First-principles data

With GGA-PBEsol, we obtain for AlIn2Cu3O6 (C2/m, No. 12) (+2% uniaxial deformation along [100]) an effective mass of electrons of 0.49 mₑ.
With rVV10, we obtain for ordered WSe0.5Te1.5 (P-6m2, No. 187) (P3m1 chemical order, 0% hetero-pairs) (remark: doubtful: the gap is so narrow that the bands may be inverted) an effective mass of electrons of 0.48 mₑ.
Calculations on TiInScSiO7 (P1, No. 1) with GGA-PBEsol yield an effective mass of electrons of 0.92 mₑ.
With GGA-PBEsol, we obtain for MgZn4O5 (C2/m) an effective mass of electrons of 0.22 mₑ.
Calculations on TlInCs2H6 (Fm-3m, No. 225) with r²SCAN yield an effective mass of electrons of 0.41 mₑ.
Calculations on ordered Cs0.5Li0.5TaO3 (R3m, No. 160) with GGA-PBE yield an effective mass of electrons of 1.07 mₑ.
Calculations on Mg3ZnS4 (C2/m) (+2.4% biaxial strain in the (010) plane) with DFT-LDA yield an effective mass of electrons of 0.31 mₑ.
Calculations on K2H2OS (Pm) with GGA-PBE yield an effective mass of electrons of 0.46 mₑ.
Calculations on defect chalcopyrite cadmium gallium selenide with DFT-LDA yield an effective mass of electrons of 0.12 mₑ. When it is measured, the electron mass is 0.14 m_e (single crystal, 13 K, analysis of measured exciton spectra).
With GGA-PBEsol, we obtain for InGa4As5 (I-4) (remark: doubtful: the gap is so narrow that the bands may be inverted) an effective mass of electrons of 0.01 mₑ.
With GFN1-xTB (tight binding), we obtain for C3Si2 (R3m, No. 160) (ε_biax = +1.5% in the (0001) plane, all other strains zero) an effective mass of electrons of 0.63 mₑ.
Calculations on ordered Rb0.5Li0.5TaO3 (R32, No. 155) with r²SCAN yield an effective mass of electrons of 0.49 mₑ.
With DFT-LDA, we obtain for Mg3Se2S (Imm2, No. 44) an effective mass of electrons of 0.20 mₑ.
With revPBE, we obtain for TlO4Cl (F-43m, No. 216) ((110) biaxial strain, ε = +0.75%) (remark: doubtful) an effective mass of electrons of 0.83 mₑ.
With GGA-PBEsol, we obtain for Ga2InP2As (Imm2, No. 44) an effective mass of electrons of 0.05 mₑ.
With MS2, we obtain for Ti2PbBaO6 (P4mm, No. 99) (remark: doubtful) an effective mass of electrons of 0.67 mₑ.
Calculations on spinel magnesium gallate ((001) biaxial strain, ε = -1%) with GGA-PBEsol yield an effective mass of electrons of 0.29 mₑ.
With rev-vdW-DF2, we obtain for SnMnCl6 (R3, No. 146) ((0001) biaxial strain, ε = +3%) an effective mass of electrons of 1.14 mₑ.
With r²SCAN, we obtain for Li4NH (I41/a) an effective mass of electrons of 0.51 mₑ.
Calculations on Ga6P5As (P-4m2) (-0.5% uniaxial strain along [100]) with revPBE (remark: doubtful) yield an effective mass of electrons of 0.39 mₑ.
Calculations on ordered Cd0.4Zn0.6Se0.8Te0.2 (Imm2, No. 44) ((001) biaxial strain, ε = -1.5%) with revPBE yield an effective mass of electrons of 0.07 mₑ.
With GGA-PBEsol, we obtain for YScInN3 (Imm2) (+3.6% shear strain between [001] and [100]) an effective mass of electrons of 0.38 mₑ.
Calculations on a two-dimensional (2D) nanosheet of GaIn5Se6 (-0.75% in-plane biaxial strain) with GGA-PBEsol yield an effective mass of electrons of 0.17 mₑ.
Calculations on Sr3Hf2SnO9 (P-3m1) (-1.6% biaxial strain in the (0001) plane) with WC yield an effective mass of electrons of 0.41 mₑ.